TASK gives Pb4SnS5 (space group R-3m, No. 166) a calculated electronic band gap of 1.1 eV. In the lab, Pb0.8Sn0.2S (alloy, Pnma) shows a band gap of 1.22 eV (295 K, diffuse reflectance). DFT (r2SCAN) gives powellite (calcium molybdate) (under uniaxial strain of -1% in the [001] direction) a volume per atom of 13 Å3/atom. Experimentally, unstrained CaMoO4 (I41/a) has a volume of 12.99 Å³/atom (298 K, diffraction). vdW-DF3-opt2 predicts that Sc3ZrCu2 (space group P4/mmm, No. 123) ((001)-plane biaxial strain: +2.4%) has a volume per atom of 19 Å3/atom. rev-vdW-DF2 gives Ba2Mn2FeCoP4 (space group C222, No. 21) a density of states within about 0.4 eV of the Fermi energy of 0.814 states/eV per atom. DFT (LDA) gives CrRh (space group Pmma, No. 51) a density of states within about 0.2 eV of the Fermi energy of 0.968 states/eV per atom and an average band velocity magnitude at E_F of 3.619 10⁵ m/s. DFT (r2SCAN) gives BaInAlGe2 (space group P3m1, No. 156) a volume per atom of 27 Å3/atom. DFT (PBEsol) gives MgCdZn3S5 (space group R3m) (+2% biaxial strain in the (0001) plane) a ΔE vs. the undeformed cell of 6.367 meV/atom and an average in-plane stress (σ_xx + σ_yy)/2 (tensile > 0) of 2.391 GPa. DFT (PBEsol) gives HgCd3STe3 (space group P3m1, No. 156) a calculated electronic band gap of 0.0 eV. MS0 predicts that Ta2Ru (space group I4/mmm, No. 139) has a formation energy from the elements of -0.3 eV atom⁻¹. PET-OMAD-S (machine-learned potential) predicts that La3GeSe2 (space group C2/m, No. 12) has a volume per atom of 28 Å3/atom. hybrid DFT (HSE06) gives FeWB4 (space group Immm) a calculated electronic band gap of 0.0 eV. r2SCAN-L gives BaCaIrAgN (space group Imma, No. 74) a volume per atom of 23 Å3/atom.